compound; symmetry; case; method; remark; result; experiment
Ba4Au; Pm-3m; -; HSE06; -; softest optical mode frequency at q = 0 (negative if unstable) 37.01 1/cm; -
ZrV₃B₄; Pmm2, No. 25; -; PBEsol; -; "softest optical mode frequency at q = 0 (negative if unstable) 158.6 1/cm; λep 0.213; electron mean free path (EMFP) at 300 K 9.698 nm"; -
Ga₂Ge₂O₇; C2/m, No. 12; -; B3LYP+SOC; -; calculated energy gap 4.71 eV; -
GeS₂; Ibam, No. 72; -; HISS; doubtful: it relaxed to a cell whose proportions differ from the given one's by over 8%; calculated energy gap 4.18 eV; GeS2 (amorphous): optical gap = 3.07 eV
MgLa₂N₂; Fmmm, No. 69; -; r2SCAN; -; calculated energy gap 0.00 eV; -
Sr2MnSeO6; I4/m; -; PET-OMat-S (machine-learned potential); not the ground state; atomic volume 12.5 A^3/atom; -
Ba2TaSnO6; P4/mmm; -1.5% uniaxial strain along [110]; r2SCAN; -; atomic volume 14.4 A^3/atom; -
SrCaPt₂Ga₂; P3̄m1, No. 164; fixed SrYPt₂Ga₂ cell; SOGGA; -; density of states within about 0.2 eV of the Fermi energy 0.602 states/eV per atom; -
Pb5Si3; P-43m; -; PBEsol; -; "density of states within about 0.2 eV of the Fermi energy 0.173 states/eV per atom; Hill shear modulus 15.07 GPa; VRH Young's modulus 40.28 GPa; elastic constant C11 57.18 GPa; elastic constant C12 32.82 GPa; elastic constant C44 17.38 GPa"; -
Mg2SnGeO6; C2/m; -; r²SCAN+D3(BJ); -; static εr 17.2; -
CaAlAs; I4/mmm; -; optB86b-vdW; -; atomic volume 21.5 A^3/atom; -
BaSi₂; P6/mmm, No. 191; -; WC; -; calculated energy gap 0.00 eV; BaSi2 (phase not stated): band gap = 1.3 eV (approximate value)
Ba2ZrPtO6; Fm-3m; -; PBEsol; -; "Hill shear modulus 94.26 GPa; VRH Young's modulus 240.0 GPa; elastic constant C11 348.2 GPa; elastic constant C12 90.10 GPa; elastic constant C44 76.23 GPa"; -
SrMgLa2; Pmm2; -; HSE06; -; "density of states within about 0.2 eV of the Fermi energy 1.069 states/eV per atom; average electron speed at the Fermi level 3.089 10⁵ m/s; Hill shear modulus 9.99 GPa; VRH Young's modulus 25.61 GPa; νH 0.282; speed of sound (longitudinal, polycrystalline) 2.783 km s⁻¹"; -
Hf₂ZrN; Cmmm, No. 65; +2.4% uniaxial strain parallel to [010]; MACE-MPA-0 (machine-learned potential); -; softest optical mode frequency at q = 0 (negative if unstable) 75.96 1/cm; -
Fe2Pt3Ni; C2/m; -; PET-OMat-S (machine-learned potential); -; enthalpy of formation -0.21 eV per atom; -
ScZrAg₄Ga₂; P6̄m2, No. 187; -; LDA; -; density of states within about 0.2 eV of the Fermi energy 0.333 states/eV per atom; -
tetragonal LiBO₂; -; -; HSE12s; -; calculated energy gap 9.59 eV; LiBO2 (P21/c): optical gap = 7.56 eV (vacuum-UV transmission cutoff)
GeSi₃; P4̄m2, No. 115; -; revPBE0; -; calculated energy gap 1.60 eV; -
Mn₂InGa; P4/mmm, No. 123; -; r²SCAN+SOC; -; "density of states within about 0.2 eV of the Fermi energy 0.657 states/eV per atom; maximum spin magnetic moment on a single atom 3.681 μ_B; maximum absolute local orbital moment 0.010 μ_B"; -
TiTa₂VC₃; R3m, No. 160; -; SevenNet-0 (machine-learned potential); -; enthalpy of formation -0.62 eV per atom; -
ScIn₃O₄Cl₂Br₂; Fmm2, No. 42; -; HSE06+D3(BJ); doubtful; directionally averaged hole effective mass (harmonic mean) 1.265 mₑ; -
LaRu₂B₂; I4/mmm, No. 139; -; PBEsol; doubtful: the cell is unstable against strain in DFT; "elastic constant C11 -84.68 GPa; elastic constant C12 397.1 GPa; elastic constant C13 61.67 GPa; elastic constant C33 177.8 GPa; elastic constant C44 16.64 GPa"; -
Ag₂Hg₂P₂Se₅S₃; P1, No. 1; -; HSE06; doubtful: it includes the strain energy of another functional's geometry; mixing enthalpy with respect to Pc AgHgPS₄ and Pc AgHgPSe₄ 3.201 meV atom⁻¹; -